Simulation summary

compound  symmetry  functional  bulk modulus [GPa]  experiment
beta-boron trioxide  Cmc2$_1$  DFT-r2SCAN  174  bulk modulus = 169.9 GPa (XRD equation of state)
cubic Dy$_2$CuAg  Fm$\bar{3}$m  DFT-PBEsol  79  -
rhombohedral YBiTe$_3$  R$\bar{3}$m  r2SCAN+rVV10  27  -
Ag2Be6GaAlO10  P-3m1  DFT-r2SCAN  199  -
monoclinic LiC$_5$  C2/m  DFT-r2SCAN  163  -
triclinic Y$_2$Zr$_2$O$_7$ (yttrium zirconate)  P$\bar{1}$  DFT-r2SCAN  153  -
In3Te  R-3m  r2SCAN+rVV10  40  -
hexagonal VCoSi  P$\bar{6}$2m  DFT-r2SCAN  197  -
In2BiTe  P4/mmm  r2SCAN+rVV10  51  -
orthorhombic Pd$_4$SnAs  Pnma  DFT-r2SCAN  145  -
tetragonal BaAl$_2$Ge$_2$  I4/mmm  DFT-PBEsol  50  -
triclinic TaReO$_6$  P1  r2SCAN+rVV10  26  -
tetragonal ZnIn$_2$O$_2$F$_4$  P4$_2$/mnm  r2SCAN+rVV10  136  -
BaMo2O4  Pnma  r2SCAN+U  157  -
orthorhombic Dy$_2$Cu$_2$Ge$_3$  Cmcm  DFT-r2SCAN  104  -
monoclinic MnCoSi$_4$  C2/m  DFT-r2SCAN  189  -
monoclinic TiWMoO$_8$  P2$_1$  r2SCAN+rVV10  97  -
rhombohedral La$_2$Ge$_2$Te  R$\bar{3}$m  DFT-PBEsol  65  -
V2Mo6MnFe  R3m  DFT-r2SCAN  197  -
tetragonal Rb$_2$CuOsO$_6$  I4/mmm  r2SCAN+U  70  -
CsHgSbTe3  P21/m  DFT-r2SCAN  13  -
tetragonal ordered Mg$_{0.5}$Zn$_{2.5}$As$_2$  I4$_1$cd  r2SCAN+rVV10  61  -
orthorhombic BiO(IO$_3$) (bismuth oxyiodate)  Pca2$_1$  r2SCAN+rVV10  68  -
cubic Zr$_3$Al  Pm$\bar{3}$n  DFT-PBEsol  106  -
rhombohedral DyMg$_3$Ni$_8$  R3m  DFT-r2SCAN  136  -
ZrVGe  I4/mmm  DFT-r2SCAN  133  -
orthorhombic Al$_2$SiCN$_2$  Cmc2$_1$  DFT-r2SCAN  214  -
Tl4TiO4  Pnma  r2SCAN+rVV10  10  -
rhombohedral Rh$_3$Cu$_2$Al$_5$  R$\bar{3}$m  DFT-r2SCAN  180  -
NaGaTe2  I4/mcm  r2SCAN+rVV10  27  -
tetragonal Y$_2$Ti$_2$O$_5$S$_2$ (YTOS)  I4/mmm  r2SCAN+rVV10  147  -
K2BaNi3O6  P-1  r2SCAN+U  63  -